Calculated properties

| formula | space group | case | theory | remark | result | expt. |
|---|---|---|---|---|---|---|
| NbRh3 | Pm-3m | -1% equibiaxial strain in (111) | HSE | - | average volume per atom 14 Å³ per atom | unstrained NbRh3 (Pm-3m): volume 14.43 Å³/atom (diffraction) |
| RuAlCl6 | R-3m | under uniaxial strain of +2% in the [0001] direction, other dimensions fixed | sX-LDA | not the ground state | largest local spin magnetic moment μ_spin 0.988 μB | - |